DFT results

| Compound | Space group | Case | Functional | Remark | Result | experiment |
|---|---|---|---|---|---|---|
| BiAl₇C₃₂N₁₆H₃₂Br₂₄ | C2 | - | DD-r²SCANH with spin-orbit coupling | - | calculated E$_g$ 4.16 eV | - |
| Ta$_5$Mo$_3$ | Im-3m | - | r2SCAN | - | formation energy per atom -0.12 eV atom⁻¹ | - |
| CsSnSbTe3 | P21/m | - | HSE06 | - | calculated E$_g$ 1.09 eV | - |
| SiTe | Pnma | - | HSE06 | - | calculated smallest valence-to-conduction band separation at the same k-point 0.35 eV | - |
| MgTa$_3$Os$_4$ | I4/mmm | (101) facet | r2SCAN | - | surface energy γ 2.88 J m⁻² | - |
| Y3N2 | R-3m | (01-15) surface | r²SCAN+D4 | - | work function 2.56 eV | - |
| MgZn3O4 | Cm | (11-1) surface | r2SCAN | - | surface energy γ 1.21 J m⁻² | - |
| Nb$_{12}$InSn$_3$ | Pmmm | partner: Ag(111) | PBEsol | - | work of adhesion to Ag(111) (PBEsol) 2.59 J m⁻²; wetting ratio with the silver (111) surface calculated using the PBEsol functional 1.30 | - |
| Gd$_2$Ni$_2$Zn | P4/mbm | - | r2SCAN | - | bulk modulus B 80 GPa | - |
| La$_4$Au | I4/m | - | r2SCAN | - | D$_{calc}$ 7.35 g/cc; energy above the lowest-energy combination of other phases 29 meV per atom; energy of cohesion 4.17 eV atom⁻¹; electronic DOS g(E$_F$) 1.09 per eV per atom | - |
| Ta2GaN | P63/mmc | dilute Sc solute | r2SCAN | - | enthalpy of solution of Sc substituting for Ta -2.06 eV; enthalpy of solution of Sc substituting for Ta at the solubility limit 0.52 eV; misfit volume of substitutional scandium on the tantalum sublattice 1.6 Å^3 | - |
| wurtzite MnO | P63mc | - | r²SCAN+U | - | cell volume per atom 13.3 A^3/atom | volume 13.26 Å³/atom (diffraction) |
| Mg4Mo2O9 | P-3c1 | - | r2SCAN | - | D$_{calc}$ 4.59 g/cc; energy above the lowest-energy combination of other phases 80 meV per atom; energy of cohesion 5.46 eV atom⁻¹ | - |
| Ba$_2$Cu$_2$CoO$_2$S$_2$ | I4/mmm | - | HSE06 | - | calculated E$_g$ 2.36 eV | - |
| ErMnSi | Pnma | - | r2SCAN | - | D$_{calc}$ 7.49 g/cc; energy above the lowest-energy combination of other phases -8 meV per atom; electronic DOS g(E$_F$) 0.76 per eV per atom | - |
| Ca2Pd2Sn | C2/c | - | r2SCAN | - | formation energy per atom -0.82 eV atom⁻¹ | - |
| Ni$_2$MnTe$_3$ | P2$_1$/m | - | r²SCAN+rVV10 | - | formation energy per atom -0.28 eV atom⁻¹ | - |
| CaMn(C$_3$H$_2$O$_4$)$_2$·4H$_2$O | C2/c | - | r²SCAN+U+rVV10 | - | calculated E$_g$ 3.25 eV | - |
| Fe$_2$Si | P-3m1 | neutral Fe monovacancy, μ_Fe at the Fe-rich limit | r2SCAN | - | formation energy E$_f$ 0.86 eV | - |
| Rb$_2$KGdI$_6$ | C2 | - | r²SCAN+rVV10 | - | formation energy per atom -1.64 eV atom⁻¹ | - |
| CrICl$_2$ | C2/m | - | rev-vdW-DF2 | the magnetic order is undecided | largest local moment 2.70 Bohr magnetons; saturation magnetization 0.33 T; energy of the lowest non-ferromagnetic order relative to the ferromagnetic state -1 meV per magnetic atom | - |
| CdBeSe$_2$ | I-42d | - | r²SCAN+rVV10 | - | D$_{calc}$ 5.28 g/cc; energy above the lowest-energy combination of other phases 22 meV per atom; energy of cohesion 3.46 eV atom⁻¹ | - |
| Zr8C2O | C2/m | - | r2SCAN | - | formation energy per atom -0.90 eV atom⁻¹ | - |
| RhPdSn | Pnma | (100) facet | the study of adsorption in HSE06+D4 (starting from r²SCAN's structures) | - | CO adsorption energy (HSE06+D4) -1.98 eV | - |